{"formula": "germanium(II) selenide", "case": "2D slab, under an in-plane biaxial strain of -1%", "xc": "HSE", "remark": "doubtful", "electron affinity [eV]": 3.1}
{"formula": "A15 V3Ge", "case": "under biaxial strain of -4.5% in the (001) plane", "xc": "DFT-LDA", "computed band gap [eV]": 0.0, "experiment": "unstrained V3Ge (A15, Pm-3n): band gap 0 eV (a metal, no gap)"}
{"formula": "GaAl3P4", "sg": "Cc", "xc": "TPSS", "hole mass (harmonic mean over directions) [m_e]": 0.323}
{"formula": "Pb2SnTiO6", "sg": "Pmm2, #25", "xc": "DFT-LDA", "remark": "doubtful", "mean electron mass [electron masses]": 0.75}
{"formula": "Ga3Al3P5As", "sg": "Pmm2", "xc": "PET-MAD-S 1.6 (machine-learned potential)", "remark": "without LO-TO splitting", "top optical phonon [cm⁻¹]": 452}
{"formula": "CsTlF3", "sg": "Fm-3m", "case": "-1% biaxial strain in the (001) plane", "xc": "PET-MAD-S 1.6 (machine-learned potential)", "energy relative to the unstrained cell [meV/atom]": 1.181, "mean in-plane stress, positive in tension [GPa]": -0.866}
{"formula": "MnZnO2", "sg": "Cm, #8", "xc": "SCAN", "largest spin moment on one atom [μB]": 4.320}
{"formula": "cubic gallium monophosphide", "case": "under biaxial strain of -1% in the (110) plane", "xc": "PW91", "hole mass (harmonic mean over directions) [m_e]": 0.197, "energy relative to the unstrained cell [meV/atom]": 2.401, "mean in-plane stress, positive in tension [GPa]": -1.766, "experiment": "unstrained GaP (F-43m): hole mass 0.5 m_e (mean value)"}
{"formula": "PtCuSn2", "sg": "P-3m1, #164", "xc": "PET-OMat-S (machine-learned potential)", "bulk modulus [GPa]": 98}
{"formula": "marcasite-type osmium diantimonide", "xc": "r²SCAN", "computed band gap [eV]": 0.5, "experiment": "band gap 0.2 eV"}
{"formula": "carbon dioxide", "sg": "P6_222, #180", "xc": "AM05", "volume [Å³ per atom]": 8, "experiment": "CO2 (Pa-3): volume 14.82 Å³/atom (150 K, diffraction)"}
{"formula": "ordered Pt2Si0.25Ge0.75", "sg": "P-6m2, #187", "case": "at 2.5 GPa", "xc": "CHGNet 0.3.0 (machine-learned potential)", "volume [Å³ per atom]": 16}
{"formula": "CsCl-type SiRu", "xc": "GGA-PBEsol", "remark": "without LO-TO splitting", "top optical phonon [cm⁻¹]": 238}
{"formula": "SnGe4Te5", "sg": "I4/mmm", "case": "at 4 GPa", "xc": "GGA-PBE", "volume [Å³ per atom]": 26}
{"formula": "Li3NbS4", "sg": "P-43m, #215", "case": "under biaxial strain of +0.75% in the (001) plane", "xc": "GGA-PBEsol", "lowest optical phonon at the zone centre (negative if imaginary) [cm⁻¹]": 86.55}
{"formula": "fluorite-type dibismuth tetroxide", "xc": "SCAN", "density of states at the Fermi level [states/eV per atom]": 0.697, "mean Fermi velocity [10⁵ m/s]": 2.820}
{"formula": "Ag2SnF6", "sg": "P-31m, #162", "xc": "GGA-PBE", "energy of formation [eV per atom]": -1.8}
{"formula": "rutile iridium(IV) oxide", "case": "-3% axial strain along [110] at fixed cross-section", "xc": "PET-OMat-S (machine-learned potential)", "remark": "without LO-TO splitting", "top optical phonon [cm⁻¹]": 802, "experiment": "unstrained IrO2 (rutile, P42/mnm): highest zone-centre phonon 752 cm⁻¹ (A1g, highest of Raman-active modes only, Raman scattering)"}
{"formula": "WTaSi2", "sg": "P-6m2, #187", "xc": "GGA-PBE", "density of states within about 0.2 eV of the Fermi level [states/eV per atom]": 0.506, "mean Fermi velocity [10⁵ m/s]": 4.606}
{"formula": "InFeCrO4", "sg": "R3m", "xc": "GGA-PBE", "spin polarisation near the Fermi level [%]": -54.58, "largest spin moment on one atom [μB]": 3.712}
{"formula": "GeP", "case": "sheet, +0.75% biaxial strain in its plane", "xc": "DFT-LDA", "computed smallest direct gap [eV]": 1.780}
{"formula": "ordered LiNb0.5Ta0.5Se3", "sg": "R-3, #148", "case": "constrained to the Li2NbBiSe6 lattice", "xc": "GGA-PBEsol", "mean distance to the nearest neighbour [Å]": 2.607, "mean distance from the Ta site to its 8 nearest neighbours [Å]": 2.788}
{"formula": "NbAg7", "sg": "Im-3m, #229", "xc": "r²SCAN", "volume [Å³ per atom]": 18}
{"formula": "W2MoN3", "sg": "R32", "case": "R32 order with 58% unlike pairs", "xc": "MACE-MPA-0 (machine-learned potential)", "energy of formation [eV per atom]": -0.3}